Calculated properties

tetragonal ordered BaPd<sub>2</sub>P<sub>0.5</sub>As<sub>1.5</sub> in P4mm, #99 by PBE -> cell length a 4.376 Å, c-axis length 11.69 Å, density 7.091 g/cm3, average nearest-neighbor distance 2.710 Å, shortest P–X distance (X in the first shell) 2.450 Å, maximum first-shell bond length around phosphorus 2.531 Å
trigonal Ta<sub>2</sub>HfC<sub>2</sub>Si in P-3m1, #164, pressurized to 2.5 GPa by r2SCAN -> cell length a 3.156 Å, c-axis length 9.274 Å, density 12.30 g/cm3, average nearest-neighbor distance 2.284 Å, shortest Ta–X distance (X in the first shell) 2.160 Å, maximum first-shell bond length around tantalum 2.160 Å
NdNi9Sn4 in I4/mcm by PBE -> cell length a 8.372 Å, c-axis length 12.23 Å
trigonal Hf<sub>3</sub>WSe<sub>2</sub>Te<sub>6</sub> in P3m1, #156 by rev-vdW-DF2 -> cell length a 3.727 Å, c-axis length 27.61 Å, density 8.212 g/cm3, average nearest-neighbor distance 2.793 Å
tetragonal MgNaKF<sub>4</sub> in I4mm, #107, -3.6% (001) biaxial strain by PBEsol -> cell length a 3.781 Å, c-axis length 12.80 Å, density 2.946 g/cm3, average nearest-neighbor distance 2.095 Å, shortest K–X distance (X in the first shell) 2.459 Å, perpendicular strain ε<sub>⊥</sub> along the (001) normal 2.363 %
monoclinic NiWO<sub>4</sub> (nickel(II) tungstate) in P2/c, #13, moments aligned ferromagnetically by r2SCAN -> cell length a 4.586 Å, lattice constant b 5.663 Å, c-axis length 4.920 Å, density 7.968 g/cm3, average nearest-neighbor distance 1.883 Å, conventional unit cell angle β 90.06 °; vs experiment: NiWO4 (monoclinic wolframite, P2/c): a = 4.599, c = 4.907 Å (diffraction, on the paper's own axes)
ordered W<sub>0.5</sub>Mo<sub>0.5</sub>Se<sub>1.5</sub>Te<sub>0.5</sub>, free-standing 2D crystal, -0.75% in-plane uniaxial strain perpendicular to the shortest lattice vector by PBE -> cell length a 3.378 Å, lattice constant b 5.794 Å, average nearest-neighbor distance 2.570 Å, thickness between the outermost atoms 3.565 Å, shortest Te–X distance (X in the first shell) 2.716 Å, maximum first-shell bond length around tellurium 2.722 Å
rhombohedral GaIn<sub>2</sub>ScO<sub>6</sub> in R3, #146, +0.75% (0001) biaxial strain by PBEsol -> cell length a 5.387 Å, c-axis length 14.07 Å, density 6.203 g/cm3, average nearest-neighbor distance 2.050 Å, shortest Sc–X distance (X in the first shell) 2.088 Å, maximum first-shell bond length around scandium 2.179 Å
SnSi4C3Ge2 in P3m1 by PBEsol -> cell length a 3.465 Å, c-axis length 14.73 Å, density 4.472 g/cm3, average nearest-neighbor distance 2.015 Å
orthorhombic Sn<sub>2</sub>Ag<sub>3</sub>Ni<sub>3</sub> in Amm2, #38, -1% (001) biaxial strain by PBEsol -> cell length a 4.396 Å, lattice constant b 5.564 Å, c-axis length 9.957 Å, density 10.05 g/cm3, average nearest-neighbor distance 2.658 Å, shortest Ni–X distance (X in the first shell) 2.593 Å
tetragonal Cu<sub>2</sub>TaZr in P4mm, #99, +2% (001) biaxial strain by PBEsol -> cell length a 4.543 Å, c-axis length 9.169 Å, density 10.51 g/cm3, average nearest-neighbor distance 2.698 Å, shortest Cu–X distance (X in the first shell) 2.644 Å, maximum first-shell bond length around copper 3.342 Å
SiSn in R3m, -2% biaxial strain in the (0001) plane by PBEsol -> cell length a 4.153 Å, c-axis length 73.39 Å, density 4.669 g/cm3, average nearest-neighbor distance 2.563 Å, shortest Sn–X distance (X in the first shell) 2.562 Å, maximum first-shell bond length around tin 2.602 Å
MnFe4Ni11 in Cm, +1.2% biaxial strain in the (010) plane by PBE -> cell length a 8.089 Å, lattice constant b 3.495 Å, c-axis length 12.98 Å, density 8.433 g/cm3, average nearest-neighbor distance 2.491 Å, shortest Mn–X distance (X in the first shell) 2.511 Å
orthorhombic SnZrPb<sub>2</sub>O<sub>6</sub> in Pmm2, #25 by PBEsol -> cell length a 4.109 Å, lattice constant b 8.174 Å, c-axis length 4.193 Å, density 8.494 g/cm3, average nearest-neighbor distance 2.129 Å
trigonal ordered W<sub>0.25</sub>Mo<sub>0.75</sub>Se<sub>0.5</sub>Te<sub>1.5</sub> in P3m1, #156 by r2SCAN+rVV10 -> cell length a 3.481 Å, c-axis length 27.84 Å, density 7.933 g/cm3, average nearest-neighbor distance 2.662 Å, shortest Te–X distance (X in the first shell) 2.709 Å, maximum first-shell bond length around tellurium 2.717 Å
MoO2 in Fd-3m by r2SCAN+D3(BJ) -> cell length a 8.161 Å, density 6.255 g/cm3, average nearest-neighbor distance 2.040 Å, smallest separation between any molybdenum atom and another atom 2.040 Å; vs experiment: MoO2 (rutile-type): density = 6.47 g/cm³
GaTaSe4 in P2/m, +3% uniaxial strain along [001] by PBE+D3(BJ) -> cell length a 5.824 Å, lattice constant b 3.501 Å, c-axis length 6.702 Å, density 6.886 g/cm3, average nearest-neighbor distance 2.560 Å, shortest Ta–X distance (X in the first shell) 2.577 Å
orthorhombic Co<sub>2</sub>Fe<sub>2</sub>Mn in Fmmm, #69, -3% (001) biaxial strain by PBE -> cell length a 2.708 Å, lattice constant b 3.882 Å, c-axis length 20.49 Å, density 8.773 g/cm3, average nearest-neighbor distance 2.367 Å, shortest Mn–X distance (X in the first shell) 2.367 Å
trigonal PtMnTe<sub>2</sub> in P-3m1, #164 by PBE -> cell length a 4.290 Å, c-axis length 5.552 Å, density 9.482 g/cm3, average nearest-neighbor distance 2.799 Å, shortest Mn–X distance (X in the first shell) 2.776 Å, maximum first-shell bond length around manganese 2.822 Å
trigonal MoTaS<sub>3</sub>Te in P3m1, #156 by PBE+D3(BJ) -> cell length a 3.224 Å, c-axis length 12.70 Å, density 7.272 g/cm3, average nearest-neighbor distance 2.499 Å
tetragonal ordered Ga<sub>0.5</sub>Al<sub>0.5</sub>P in P-4m2, #115 by PBEsol -> cell length a 3.858 Å, c-axis length 5.452 Å, density 3.246 g/cm3, average nearest-neighbor distance 2.361 Å, shortest Al–X distance (X in the first shell) 2.363 Å, maximum first-shell bond length around aluminum 2.363 Å
tetragonal NbCrF<sub>6</sub> in I4/mmm, #139, +4.5% (001) biaxial strain by r2SCAN -> cell length a 5.908 Å, c-axis length 8.390 Å, density 2.936 g/cm3, average nearest-neighbor distance 2.018 Å, shortest Nb–X distance (X in the first shell) 1.911 Å, maximum first-shell bond length around niobium 2.077 Å; vs experiment: unstrained NbCrF6 (I4/mmm): a = 5.54, c = 8.453 Å (powder diffraction)
trigonal Al<sub>5</sub>InN<sub>6</sub> in P3m1, #156, -0.8% (0001) biaxial strain by LDA -> cell length a 3.126 Å, c-axis length 15.42 Å, density 4.247 g/cm3, average nearest-neighbor distance 1.892 Å, shortest Al–X distance (X in the first shell) 1.861 Å, maximum first-shell bond length around aluminum 1.899 Å
trigonal Y<sub>3</sub>C<sub>2</sub>Br in P-3m1, #164, -1.5% (0001) biaxial strain by LDA -> cell length a 3.562 Å, c-axis length 9.876 Å, density 5.670 g/cm3, average nearest-neighbor distance 2.503 Å, shortest Br–X distance (X in the first shell) 3.045 Å, maximum first-shell bond length around bromine 3.045 Å
SnGeSi6 in R3m, +1.2% biaxial strain in the (0001) plane by PBE -> cell length a 8.084 Å, c-axis length 9.705 Å, density 3.264 g/cm3, average nearest-neighbor distance 2.428 Å, shortest Ge–X distance (X in the first shell) 2.459 Å, maximum first-shell bond length around germanium 2.591 Å
orthorhombic SnPdPtSi in Pmc2<sub>1</sub>, #26, -1% (010) biaxial strain by PBEsol -> cell length a 3.666 Å, lattice constant b 6.502 Å, c-axis length 5.714 Å, density 10.93 g/cm3, average nearest-neighbor distance 2.456 Å, shortest Pt–X distance (X in the first shell) 2.474 Å
rhombohedral ordered AlP<sub>0.5</sub>As<sub>0.5</sub> in R3m, #160, +0.5% (0001) biaxial strain by PBEsol -> cell length a 3.963 Å, c-axis length 19.26 Å, density 3.041 g/cm3, average nearest-neighbor distance 2.397 Å, shortest Al–X distance (X in the first shell) 2.372 Å, maximum first-shell bond length around aluminum 2.457 Å
Os3NiSb3As5 in Pm, -3% biaxial strain in the (001) plane by PBE -> cell length a 5.451 Å, lattice constant b 3.076 Å, c-axis length 13.01 Å, density 10.43 g/cm3, average nearest-neighbor distance 2.487 Å, shortest As–X distance (X in the first shell) 2.392 Å
α′-Ag3In in Pm-3m, at 5 GPa by PBEsol -> cell length a 4.080 Å, density 10.72 g/cm3, average nearest-neighbor distance 2.885 Å, shortest Ag–X distance (X in the first shell) 2.885 Å, maximum first-shell bond length around silver 2.885 Å, volume change -4.277 %; vs experiment: Ag3In (Pm-3m) at ambient pressure: a = 4.144 Å (diffraction)
NbCr2AlP4 in Pm, at 6 GPa by PBE -> cell length a 5.821 Å, lattice constant b 3.334 Å, c-axis length 6.216 Å, density 5.056 g/cm3, average nearest-neighbor distance 2.382 Å, mean bond length between the Al site and its 6 nearest neighbours 2.421 Å
ilmenite-type zinc tin trioxide in R-3, #148, +1.5% (0001) biaxial strain by PBEsol -> cell length a 5.395 Å, c-axis length 13.85 Å, density 6.624 g/cm3, average nearest-neighbor distance 2.046 Å, shortest Sn–X distance (X in the first shell) 2.064 Å, maximum first-shell bond length around tin 2.136 Å; vs experiment: unstrained ZnSnO3 (R-3): a = 5.284, c = 14.091 Å (powder, X-ray diffraction)
trigonal Nb<sub>3</sub>CS<sub>2</sub> in P-3m1, #164, pressurized to 6 GPa by PBEsol -> cell length a 3.103 Å, c-axis length 19.57 Å, density 7.221 g/cm3, average nearest-neighbor distance 2.362 Å, shortest C–X distance (X in the first shell) 2.150 Å, maximum first-shell bond length around carbon 2.213 Å